Calculated properties

Q: What does DFT-PBEsol give for rhombohedral Li4Ge4As3P (space group R3m)?
A: The ΔH_f is -0.30 eV/atom.

Task: estimate the DFT-HSE06 result for tetragonal In3Ru (space group P4_2/mnm) (+2.4% strain along the [110] axis, no transverse cell relaxation).
Answer: theoretical bandgap energy 0.55 eV

Q: What does DFT-HSE06 give for Ca2AlIn3O8 (space group Pm) (remark: doubtful)?
A: The reciprocal of the direction-averaged inverse hole effective mass is 2.029 m_0.

Task: estimate the DFT-r2SCAN result for β′-ZnCu.
Answer: volume per atom 12.5 Å³/atom
Experimentally, it has a volume of 12.77 Å³/atom (diffraction).

Q: What does WC give for LaMgZn2Al2 (space group P-3m1)?
A: The N(E) within ~0.2 eV of E_F is 0.449 states/eV per atom.

Q: What does TM give for monoclinic TlPS2Se2 (space group C2) (remark: doubtful)?
A: The electron effective mass is 0.24 m_0.

Q: What does rev-vdW-DF2 give for rhombohedral SrBa4Te5 (space group R-3m) (uniaxial strain ∥ [0001]: +2.4%)?
A: The volume per atom is 42.4 Å³/atom.

Q: What does DFT-r2SCAN give for Cd3Hg2Se5 (space group I-4m2) (+2% uniaxial strain along [100], other dimensions held)?
A: The lowest Γ-point phonon frequency excluding acoustic modes (imaginary reported as negative) is 18.89 cm⁻¹.